First-principles data

## Sr4H5F3 (space group #215)
PET-OMAD-S (machine-learned potential) results
V/N: 16.0 Å3/atom

## SnZrO4 (space group #109)
DFT-LDA results
V/N: 12.1 Å3/atom

## GaLi2NaI4 (space group #139)
DFT (PBEsol) results
V/N: 29.9 Å3/atom

## Y6AlGaN2 (space group Fm-3m)
PET-OMat-S (machine-learned potential) results
V/N: 21.6 Å3/atom

## barium carbonate (BaCO3) (space group #160), under biaxial strain of +1% in the (0001) plane
r²SCAN+rVV10 results
remark: doubtful: it relaxed to a cell whose proportions differ from the given one's by over 8%
V/N: 14.3 Å3/atom
experiment: unstrained BaCO3 (Pnma): volume 15.23 Å³/atom (298 K, diffraction)

## Ag2Na3F4Br (space group #8)
HSE06 hybrid DFT results
V/N: 16.7 Å3/atom

## ordered Hg0.4Zn0.6Se0.4Te0.6 (space group #160)
PET-MAD-S 1.6 (machine-learned potential) results
V/N: 28.9 Å3/atom

## ordered Hf1.5Ti2.5In (space group #5)
r2SCAN meta-GGA results
V/N: 19.6 Å3/atom

## Ni4AuCuSn2 (space group Amm2)
HSE06 hybrid DFT results
V/N: 13.8 Å3/atom

## ordered Cd0.25Hg0.75O (space group #6), under biaxial strain of +2% in the (010) plane
rVV10 results
V/N: 16.4 Å3/atom

## SnSi5 (space group I-4m2), at 4.5 GPa
WC results
V/N: 21.3 Å3/atom

## Hg4ZnSnSe4Te2 (space group #8), under 4 GPa pressure
DFT (PBEsol) results
V/N: 25.5 Å3/atom

## YZn3Ni2 (space group Cmmm)
HSE06 hybrid DFT results
V/N: 15.5 Å3/atom

## VZr2HfN4 (space group #156)
r2SCAN meta-GGA results
V/N: 11.1 Å3/atom

## orthorhombic bismuth sulfide, -1.6% axial strain in the [001] direction
r²SCAN+D3(BJ) results
V/N: 24.9 Å3/atom
experiment: unstrained Bi2S3 (Pnma): volume 24.91 Å³/atom (diffraction)

## fluorine (F) (space group #166)
r²SCAN+D3(BJ) results
remark: doubtful: two programs disagree under rVV10
V/N: 14.4 Å3/atom